Simulation summary

[LDA] Ga2NP (space group P-6m2, #187), with the lattice vectors of Al2NP (remark: doubtful): electronic density of states near the Fermi level (within about 0.2 eV) = 0.092 states/eV per atom
[rev-vdW-DF2] molybdenum sulfide (MoS2), 2D slab: average two-dimensional elastic modulus E_2D = 129.0 N/m
[PBEsol] ordered Zr2In0.5Al0.5C (space group P-6m2, #187) (remark: doubtful: it includes the strain energy of another functional's geometry): heat of formation = -0.8 eV per atom
[PBEsol] rhombohedral NbNaO3 (space group R3c, #161): atomic volume = 12 Å^3/atom [observed: volume 11.93 Å³/atom (84 K, diffraction)]
[GLLB-SC] MoO3, sheet: conduction-band effective mass = 0.64 m_0
[r²SCAN] Ni2OTe (space group P3m1, #156), with the lattice vectors of Mn2OTe: magnetic moment per atom = 0.6 μB/atom
[PBE] ordered In0.25Ga0.75P0.75Sb0.25 (space group Pmm2, #25): heat of formation = -0.3 eV per atom
[HSE06@PBE] K2NiF4-type HfSr2O4, under an applied pressure of 4 GPa: calculated direct gap E_g,dir = 5.674 eV
[LDA] tin tungsten sulfide (SnWS4) (space group P2/m, #10): electronic density of states near the Fermi level (within about 0.2 eV) = 0.258 states/eV per atom
[r²SCAN] niobium carbide (Nb5C6) (space group P63/mcm, #193), applied [11-20]–[0001] shear of +1.8%: electronic density of states near the Fermi level (within about 0.4 eV) = 0.318 states/eV per atom, energy relative to the unstrained structure = 1.580 meV/atom, shear stress σ_s = 2.345 GPa
[PBE] Fe-Co-Pd-Ni compound FeCoPdNi (space group Pmmm, #47), applied [001]–[100] shear of +1.2%: magnetic moment per atom = 1.4 μB/atom [observed: unstrained Fe0.25Co0.25Ni0.25Pd0.25 (alloy, Fm-3m): saturation moment per atom 1.458 μB (50 K, isothermal magnetization curve)]
[r²SCAN] NbMoSe2Te2 (space group P3m1) (remark: doubtful: it includes the strain energy of another functional's geometry): heat of formation = -0.6 eV per atom